Calculated properties

optB86b-vdW predicts that Pb3HgSnTe5 in R3m has a computed band gap of 0.00 eV.
GGA-PBEsol gives CaLaZnSbO6 in Cm an ε_s of 30.7.
GGA-PBEsol gives Mg2Y3Sc in P4/mmm a formation energy of -0.04 eV/atom.
HSE06 hybrid DFT gives ScZr2Al6 in P6/mmm (remark: doubtful: it includes the strain energy of another functional's geometry) a formation energy of -0.51 eV/atom.
Experimentally, BiVO4 (C2/c) has a bulk modulus of 150 GPa. GGA-PBEsol gives tetragonal zircon bismuth orthovanadate in I41/amd a compression modulus of 122 GPa.
GGA-PBEsol predicts that In6AsSb5 in Pmm2 has a formation energy of -0.08 eV/atom.
GFN1-xTB (tight binding) predicts that Pb4SnSe3Te2 in R3m has a volume per atom of 26.7 Å³/atom.
HSE06 hybrid DFT predicts that SmAs2O4Br in P4/mmm has a computed band gap of 0.00 eV.
PET-OMAD-S (machine-learned potential) predicts that Ti4AlAg3 in I4/mmm has a formation energy of -0.05 eV/atom.
r2SCAN+D3(BJ) gives CdAsSe3 in R-3 a formation energy of -0.30 eV/atom.
Experimentally, GaNbO4 (C2) has a volume of 12.59 Å³/atom (diffraction). GGA-PBEsol gives gallium orthoniobate in I41md a volume per atom of 10.9 Å³/atom.
HSE12s gives La2AgSi in Fm-3m a computed band gap of 0.00 eV.
r2SCAN+D3(BJ) gives aluminium monotelluride in R-3m (biaxial ε_∥ = +0.75%, (0001) plane) an a-axis length of 4.122 angstrom, a density of 4.053 g/cm3, a ⟨d_NN⟩ of 2.611 angstrom, a shortest Al–neighbor distance in the first coordination shell of 2.539 angstrom and a longest center-to-vertex distance in the Al coordination polyhedron of 2.683 angstrom.
HSE06 hybrid DFT predicts that AlVO4 in F-43m has an a-axis length of 7.923 angstrom, a density of 1.895 g/cm3, a ⟨d_NN⟩ of 1.696 angstrom, a shortest V–neighbor distance in the first coordination shell of 1.686 angstrom and a longest center-to-vertex distance in the V coordination polyhedron of 1.686 angstrom.
GGA-PBEsol predicts that Cd2Mg2ZnSe5 in R3m (remark: without LO-TO splitting) has a highest phonon wavenumber at q = 0 (without LO–TO splitting) of 312 cm-1.
r2SCAN+D3(BJ)-ATM+SOC gives MgCd3Hg2S6 in P3m1 an average electron effective mass of 0.13 m_e.
GGA-PBEsol gives CsAcTeSe in R3m (uniaxial [11-20] strain of +1%, laterally clamped) a min. optical phonon freq. at Γ (imag. as negative) of 45.64 cm-1, a ⟨ε_∞⟩ of 5.508 and a direction-averaged n(0) of 2.347.
PET-OMAD-S (machine-learned potential) predicts that In5PAs3Sb in Imm2 has a modulus of rigidity (Hill average) of 23.99 GPa, a Young's modulus E in the Hill approximation of 62.48 GPa, a polycrystalline Poisson's ratio ν (Hill average) of 0.302, a Vickers hardness predicted by an empirical model of 3.623 GPa, a longitudinal wave speed c_L in a polycrystal of 3.931 km s⁻¹ and a transverse sound velocity v_t of the polycrystalline aggregate of 2.092 km s⁻¹.
r2SCAN meta-GGA predicts that Sr3Ca2ZnN3Cl3 in Cm has a ⟨ε_∞⟩ of 4.446 and a direction-averaged n(0) of 2.108.
DD-r2SCANH gives ZrSHCl in R3m (uniaxial [1-100] strain of +2.4%, laterally clamped) a computed band gap of 3.27 eV.
vdW-DF2 predicts that MnPbO3 in R-3 has a magnetic moment per atom of 0.00 μB/atom.
r2SCAN meta-GGA gives AgMn2GaTe4 in I-42m (fixed AgMn2InTe4 cell) a maximum spin magnetic moment on a single atom of 4.510 μB.
GGA-PBEsol gives InGaSTe in Pmn21 a formation energy of -0.37 eV/atom.
r2SCAN+D3(BJ)-ATM predicts that Sc2AlN3 in C2/m has an average electron effective mass of 0.33 m_e.